First-principles data

[G₀W₀@r²SCAN] Cs3Bi2I6Cl3 in P-3m1, No. 164, geometry optimized at the r²SCAN+rVV10 level: computed smallest direct band-gap energy Eg,dir = 3.55 eV; vs expt.: band gap 2.07 eV
[LC-ωPBE] CsYZnSe3 in Cmcm, No. 63, geometry optimized at the r²SCAN+rVV10 level: computed smallest direct band-gap energy Eg,dir = 7.79 eV; vs expt.: band gap 2.29 eV (orthorhombic, single crystal, (001) face)
[G₀W₀@HSE06] Pb7Bi4Se13 in C2/m, on the r2SCAN+rVV10 structure: computed smallest direct band-gap energy Eg,dir = 1.01 eV; vs expt.: band gap 0.29 eV (monoclinic)
[AM05] Na2SrGeS4 in R3c: computed smallest direct band-gap energy Eg,dir = 2.69 eV; vs expt.: band gap 3.8 eV (powder, optical absorption edge)
[CAM-B3LYP] Li2In2GeSe6 in Cc, No. 9, geometry optimized at the r²SCAN+rVV10 level: computed smallest direct band-gap energy Eg,dir = 4.77 eV; vs expt.: band gap 2.3 eV (powder)
[B3LYP] 2-manganese tetraphosphide in P-1, No. 2: computed smallest direct band-gap energy Eg,dir = 2.07 eV; vs expt.: MnP4 (monoclinic 8-layer (8L), C2/c): band gap 0.28 eV (single crystal, thermal gap, twice the resistivity activation energy, resistivity vs temperature)
[BEEF-vdW] ZrGeTe4 in Cmc21: computed smallest direct band-gap energy Eg,dir = 0.50 eV
[r²SCANh] TlBiTe2 in R-3m, on the r2SCAN+rVV10 structure: computed smallest direct band-gap energy Eg,dir = 0.87 eV
[vdW-DF3-opt2] Rb3Sb2Br9 in P-3m1, No. 164: computed smallest direct band-gap energy Eg,dir = 1.74 eV; vs expt.: optical gap 2.48 eV (at an unstated temperature)
[HSE06+D3] sillenite-type Bi12TiO20: computed smallest direct band-gap energy Eg,dir = 3.95 eV
[G₀W₀@r²SCAN] Cs2HgSe2 in Pbam, No. 55, geometry optimized at the r²SCAN+rVV10 level: computed smallest direct band-gap energy Eg,dir = 3.80 eV; vs expt.: optical gap 3.0 eV (at an unstated temperature, by diffuse reflectance, on a powder)
[rev-vdW-DF2] PrLuSe3 in Cmcm, No. 63 (remark: 4f levels left out): computed smallest direct band-gap energy Eg,dir = 0.83 eV
[evGW0] SrCd2Sb2 in P-3m1, on the r2SCAN+rVV10 structure: computed smallest direct band-gap energy Eg,dir = 0.76 eV
[r²SCAN0] Ba5Nb4O15 in P-3m1, No. 164: computed smallest direct band-gap energy Eg,dir = 5.37 eV; vs expt.: smallest direct gap 3.9 eV (powder, diffuse reflectance)
[DD-r²SCANH] wurtzite AlN in P63mc, on the r2SCAN structure: computed smallest direct band-gap energy Eg,dir = 6.65 eV; vs expt.: band gap 5.9 eV (hexagonal, 293 K)
[vdW-DF-cx] potassium niobate in Pm-3m, No. 221: computed smallest direct band-gap energy Eg,dir = 2.19 eV
[GLLB-SC] Cu2CoSnS4 in I-42m, on the r2SCAN structure: computed smallest direct band-gap energy Eg,dir = 1.41 eV
[r²SCANh] EuGa2Se4 in Fddd, on the r2SCAN+rVV10 structure: computed smallest direct band-gap energy Eg,dir = 1.36 eV
[r²SCANh] trigonal selenium in P3221, No. 154: computed smallest direct band-gap energy Eg,dir = 2.26 eV; vs expt.: smallest direct gap 1.95 eV (at an unstated temperature)
[rev-vdW-DF2] BaLa2In2S7 in Pbam: computed smallest direct band-gap energy Eg,dir = 1.18 eV
[r²SCANh] TlTaS3 in Pnma, No. 62, geometry: r2SCAN: computed smallest direct band-gap energy Eg,dir = 1.21 eV; vs expt.: band gap 0.78 eV (chain structure of edge-sharing double octahedra, powder, optical measurement)
[HISS] wurtz-stannite copper zinc silicon sulfide, geometry: r2SCAN: computed smallest direct band-gap energy Eg,dir = 3.24 eV; vs expt.: smallest direct gap 3.32 eV (wurtz-stannite, 300 K)
[TASK] rhombohedral silver tantalate in R3c, No. 161, geometry: r2SCAN: computed smallest direct band-gap energy Eg,dir = 2.89 eV
[G₀W₀@r²SCAN] gamma-bismuth tungstate, geometry: r2SCAN: computed smallest direct band-gap energy Eg,dir = 3.79 eV